MgCN2 (space group R-3m) (+2.25% shear strain between [11-20] and [1-100]) was studied in GGA-PBEsol, where its static relative permittivity equals 8.5.

Within optPBE-vdW, AgAlSn (space group F-43m) is found to have a density of states within about 0.2 eV of the Fermi energy of 0.380 states/eV per atom, an average band velocity magnitude at EF of 10.82 10⁵ m/s, a direction-averaged Drude plasma frequency of 7.246 eV and an orientation-averaged ρλ product of 10.70 10⁻¹⁶ Ω m².

Within MACE-MPA-0 (machine-learned potential), TiPdAl (space group P63/mmc) is found to have an incompressibility of 129 GPa.

MgP4 (space group P21/c) (at 7.5 GPa) was studied in GGA-PBEsol, where its V/N equals 17.5 Å³ per atom. Measurements on MgP4 (P21/c) at ambient pressure find a volume of 19.46 Å³/atom (diffraction).

Within r²SCAN, ZrPtGe2 (space group P4/nmm) is found to have a V/N of 17.4 Å³ per atom.

CdPb3Se3Te (space group R3m) was studied in mTASK, where its hole effective mass (harmonic mean over directions) equals 0.712 m_0.

Within r²SCAN, Mg2Co3Ga (space group R-3m) ((0001)-plane biaxial strain: +2%, cell clamped out of plane) is found to have a net magnetic moment μ of 0.71 μ_B/atom.

Within TASK, Cu2TiF6 (space group P-31m) is found to have a computed band gap Eg of 0.92 eV.

ZrMo2O8 (space group C2/c) (-2.4% strain applied along the [010] axis) was studied in GGA-PBEsol, where its strain-induced change in total energy equals 1.262 meV atom⁻¹ and its uniaxial stress σ (positive in tension) equals -1.353 GPa.

Within HSE, SnZrI6 (space group R-3) is found to have a formation energy per atom of -0.92 eV atom⁻¹.

Within HSE06+D3, CS2 (space group Cmce) is found to have a V/N of 29.5 Å³ per atom.

V (space group Im-3m) was studied in GGA-PBEsol, where its λ equals 1.581 and its electron mean free path λ (300 K) equals 1.595 nm. Experimentally, V (Im-3m) has an electron–phonon coupling constant of 0.6 (empirical, from tunnelling, Tc and specific heat).

Within LDA, Cs2GaScO4 (space group P2/m) is found to have a hole effective mass (harmonic mean over directions) of 0.894 m_0.

Within GGA-PBEsol, KCuO (space group I4/mmm) (under biaxial strain of -1.5% in the (001) plane) is found to have a computed minimum vertical band gap of 1.399 eV.

Within r²SCAN, Mg3Cd3SeTe5 (space group P3m1) is found to have a hole effective mass (harmonic mean over directions) of 0.365 m_0.

Within PET-OMat-S (machine-learned potential), ZrRuCoAl (space group F-43m) (remark: without LO-TO splitting) is found to have a maximum zone-center phonon frequency (no LO-TO splitting) of 285 cm-1.

VRuCoSi3 (space group R3m) (at 12 GPa) was studied in rev-vdW-DF2, where its density of states within about 0.2 eV of the Fermi energy equals 0.684 states/eV per atom.

Within GGA-PBEsol, Rb3AuBr2 (space group Immm) is found to have a hole effective mass (harmonic mean over directions) of 1.887 m_0, a GH of 6.30 GPa, an E_VRH of 16.25 GPa, a Hill-averaged Poisson ratio of 0.290 and a vL (polycrystal) of 2.252 km/s.

Within GGA-PBEsol, ordered GaAs0.5Sb0.5 (space group P3m1) (at 6 GPa) is found to have a V/N of 23.5 Å³ per atom.

CsIrS2 (space group R-3m) was studied in PET-MAD-S 1.6 (machine-learned potential), where its GH equals 38.51 GPa, its E_VRH equals 97.87 GPa, its elastic stiffness constant C11 equals 155.6 GPa, its elastic stiffness constant C12 equals 44.26 GPa, its elastic stiffness constant C13 equals 40.38 GPa and its elastic stiffness constant C33 equals 96.09 GPa.

Within GGA-PBEsol, Zn3MoO6 (space group R-3) is found to have a computed band gap Eg of 1.69 eV.

AgCd2AlS4 (space group I-42m) was studied in GGA-PBEsol (remark: doubtful), where its static relative permittivity equals 9.2.

Within HSE, BaSrAgZn (space group R3m) is found to have a computed band gap Eg of 0.00 eV.

ZrNbSn (space group I4/mmm) ((110)-plane biaxial strain: +3%, cell clamped out of plane) was studied in r²SCAN, where its wavenumber of the lowest-lying optical phonon at the Brillouin zone centre (negative if imaginary) equals 81.44 cm-1.

Within PET-OMAD-S (machine-learned potential), TiIr2Al (space group Fm-3m) is found to have a formation energy per atom of -0.93 eV atom⁻¹.

CaCuAl6 (space group P4/mmm) was studied in r²SCAN, where its density of states within about 0.2 eV of the Fermi energy equals 0.189 states/eV per atom.

Tl2TaSI5 (space group I4mm) was studied in LDA, where its formation energy per atom equals -0.79 eV atom⁻¹.

Within HSE, Ag2ZnGeS2Te2 (space group Fmm2) is found to have a formation energy per atom of -0.31 eV atom⁻¹.

Ge5SSeTe3 (space group Cm) (under biaxial strain of -2% in the (001) plane) was studied in LDA, where its V/N equals 23.2 Å³ per atom.

anatase-type ZrO2 (at 8 GPa) was studied in DD-RSH-CAM, where its computed band gap Eg equals 7.00 eV. As measured, ZrO2 (phase not stated) has a band gap of 5.8 eV (gate oxide).

BaMgPt2O6 (space group Amm2) was studied in MACE-MPA-0 (machine-learned potential) (remark: without LO-TO splitting), where its maximum zone-center phonon frequency (no LO-TO splitting) equals 603 cm-1.

Within optB88-vdW, half-Heusler TiIrAs (space group F-43m) is found to have a V/N of 17.6 Å³ per atom.